Calculated properties

| Crystal | Space group | Case | Functional | Remark | Volume [Å³ per atom] | experiment |
|---|---|---|---|---|---|---|
| La2PdCuZn4 | Amm2 | - | r2SCAN meta-GGA | - | 19.5 | - |
| Mo2WC3 | No. 8 | - | HSE12 | - | 10.1 | - |
| Ba2TiNbO6 | Fm-3m | at 6 GPa | DFT (PBEsol) | - | 12.6 | - |
| InCaSiH | No. 156 | - | HISS | - | 19.9 | - |
| MgAg2SiSe4 | I-42m | -1.5% uniaxial strain along [001] | N12-SX | - | 25.1 | - |
| Al3CaGe | No. 8 | - | PET-OMat-S (machine-learned potential) | doubtful | 20.7 | - |
| NbHf3C4 | No. 221 | - | HSE06 hybrid DFT | - | 12.1 | - |
| ordered GaAs0.5Sb0.5 | No. 156 | - | DFT-LDA | - | 24.9 | - |
| Zr2Se | No. 194 | - | optPBE-vdW | - | 22.2 | Zr2Se (Pnnm): volume 19.91 Å³/atom (diffraction) |
| NdCuSi | P63/mmc | - | PBEsol+U | - | 19.6 | volume 20.01 Å³/atom (diffraction) |
| AlLi2 | No. 63 | - | SevenNet-0 (machine-learned potential) | - | 16.3 | - |
| BiRbK2F6 | No. 146 | - | DFT (PBEsol) | - | 20.8 | - |
| Al3As2Sb | P3m1 | at 1 GPa | DFT (PBEsol) | - | 24.6 | - |
| marcasite FeTe2 | Pnnm | - | mBEEF | - | 20.5 | volume 21.44 Å³/atom (diffraction) |
| ordered In0.5Al0.5Se | No. 9 | - | DFT (PBEsol) | doubtful: it relaxed to a cell whose proportions differ from the given one's by over 8% | 25.8 | - |
| Ca2CdAl7 | P4mm | - | DFT-LDA | - | 20.2 | - |
| Pt2HfS6 | No. 148 | - | r2SCAN+D3(BJ)-ATM | - | 20.7 | - |
| SiGeSb | P-3m1 | - | HSE12s+SOC | - | 30.7 | - |
| CrO | No. 131 | - | MS-B86bl | not the ground state | 11.9 | - |
| NiIrMnV | No. 47 | uniaxially strained by +1% along [100] | MACE-MPA-0 (machine-learned potential) | - | 12.8 | - |
| NiLa2N2 | No. 139 | - | MACE-MPA-0 (machine-learned potential) | - | 17.0 | - |
| Sc3CuGa2AlGe2 | Amm2 | - | DFT (PBEsol) | - | 16.8 | - |
| In2Ga2P3As | P3m1 | - | HSE03 | - | 23.7 | - |
| Si | C2/m | +1% uniaxial strain along [100] | spline MEAM (force field) | - | 20.4 | unstrained Si (Fd-3m): volume 20.02 Å³/atom (diffraction) |
| Li3NbS3Te | R3m | -2% biaxial strain in the (0001) plane | r2SCAN meta-GGA | - | 29.0 | - |
| SnTi2Sr2O8 | No. 12 | - | rigid-ion Morse (force field) | - | 14.4 | - |
| Ag2SnSeSTe | Cc | - | DFT (PBEsol) | - | 27.4 | - |
| RuNbWV | No. 216 | - | DFT-LDA | - | 14.5 | - |
| Al3CaSr2 | No. 123 | - | DFT (PBEsol) | - | 27.8 | - |
| AuRbS2 | No. 47 | - | DFT-LDA | - | 25.8 | - |
| t-VLaO4 | - | P = 4.5 GPa | DFT (PBEsol) | - | 14.4 | VLaO4 (P21/c) at ambient pressure: volume 13.91 Å³/atom (diffraction) |
| ordered InP0.5As0.5 | No. 156 | under biaxial strain of -1.2% in the (0001) plane | SevenNet-0 (machine-learned potential) | - | 27.4 | - |